Al₂In₄La₃ in C2/m, monoclinic by PET-OMAD-S (machine-learned potential) → average volume per atom 26.0 Å³ per atom
Co₇Fe in Fm3̄m, cubic, +2% isotropic strain within the (001) plane by WC → average volume per atom 10.8 Å³ per atom
F₅OV₂ in C2, monoclinic, -1.2% isotropic strain within the (001) plane by SevenNet-l3i5 (machine-learned potential) → average volume per atom 13.6 Å³ per atom
1T-vanadium ditelluride in P3̄m1, trigonal, uniaxially strained by +1% along [0001] by rev-vdW-DF2 → average volume per atom 24.9 Å³ per atom [experiment: unstrained VTe2 (C2/m): volume 24.47 Å³/atom (diffraction)]
HfZrIr6B in F-43m, +1.5% biaxial strain in the (001) plane by SevenNet-0 (machine-learned potential) → average volume per atom 15.1 Å³ per atom
B1 titanium carbide, uniaxially strained by +1% along [110] by TM → average volume per atom 10.2 Å³ per atom [experiment: unstrained TiC (Fm-3m): volume 10.13 Å³/atom (diffraction)]
C₃S₈ in P1̄, triclinic by rev-vdW-DF2 → average volume per atom 20.0 Å³ per atom [experiment: volume 20.98 Å³/atom (diffraction)]
aluminum nitride in P6₃/mmc, hexagonal by optB88-vdW → average volume per atom 15.0 Å³ per atom [experiment: AlN (P63mc): volume 10.43 Å³/atom (diffraction)]
zirconium diiodide in P3̄m1, trigonal by r2SCAN+D3(BJ) → average volume per atom 31.1 Å³ per atom [experiment: ZrI2 (P21/m): volume 31.61 Å³/atom (diffraction)]
GeInLaN₂O₂ in P3m1, trigonal by r²SCAN → average volume per atom 16.3 Å³ per atom
Al₄CuNi₂ in C2/m, monoclinic by PET-OMat-S (machine-learned potential) → average volume per atom 13.7 Å³ per atom
La₂Mn₄Sn₄Y in Immm, orthorhombic, pressurized to 4 GPa by HISS (remark: not the ground state) → average volume per atom 23.7 Å³ per atom
AuSb₂Si₄ in C2/m, monoclinic, +1% isotropic strain within the (001) plane by PET-OMAD-S (machine-learned potential) → average volume per atom 21.2 Å³ per atom
Ag₂Cu₅ in I4/mmm, tetragonal by GGA-PBEsol → average volume per atom 12.9 Å³ per atom
AuSnZn₂ in P4/mmm, tetragonal by GGA-PBEsol → average volume per atom 18.2 Å³ per atom
MnNiRhZn in Pmmm, orthorhombic by SevenNet-0 (machine-learned potential) → average volume per atom 13.2 Å³ per atom
ordered Ta₀.₅Nb₀.₅W₃ in P4/mmm, tetragonal by GGA-PBEsol → average volume per atom 16.1 Å³ per atom
AuCo₂CuPt₄ in P4mm, tetragonal by GGA-PBEsol → average volume per atom 13.8 Å³ per atom
NaO₂Ta in P6₃/mmc, hexagonal by SevenNet-0+D3(BJ) (machine-learned potential) → average volume per atom 10.8 Å³ per atom
As₃Ga₂K₂ in P2₁/c, monoclinic, uniaxially strained by +2.25% along [100] by PET-OMAD-S (machine-learned potential) → average volume per atom 26.1 Å³ per atom [experiment: unstrained As3Ga2K2 (P21/c): volume 25.95 Å³/atom (diffraction)]
Ca₅Ir₂MgO₁₂ in P1, triclinic by SevenNet-l3i5 (machine-learned potential) → average volume per atom 13.7 Å³ per atom
AgLaSe₃Sr in C2/m, monoclinic by r²SCAN → average volume per atom 28.2 Å³ per atom
AtIn in Fm3̄m, cubic by GGA-PBEsol → average volume per atom 40.8 Å³ per atom
hexagonal zirconium monoxide in P6̄2m, hexagonal, pressurized to 20 GPa by GGA-PBEsol → average volume per atom 11.7 Å³ per atom [experiment: ZrO (Fm-3m) at ambient pressure: volume 12.33 Å³/atom (diffraction)]
TaHg3 in P-6m2 by DFT-LDA → average volume per atom 19.2 Å³ per atom
Cr₅Ta₄V in P4/mmm, tetragonal by MACE-MPA-0 (machine-learned potential) → average volume per atom 14.6 Å³ per atom
BCuTi in R3m, rhombohedral by r2SCAN-L → average volume per atom 11.6 Å³ per atom
CoTa₂W₂ in I4/mmm, tetragonal by GGA-PBEsol (remark: not the ground state) → average volume per atom 15.4 Å³ per atom
Ru₃Si₂Y in P6/mmm, hexagonal, -2% isotropic strain within the (101̄0) plane by r²SCAN → average volume per atom 15.6 Å³ per atom
Ti6PdSn in P3 by PET-OMat-S (machine-learned potential) → average volume per atom 17.1 Å³ per atom
C₂Cl₁₆Si₆ in P1̄, triclinic, pressurized to 3 GPa by rVV10 → average volume per atom 21.3 Å³ per atom
CsRb2MnO4 in I-42m, at 0.5 GPa by GGA-PBEsol → average volume per atom 20.7 Å³ per atom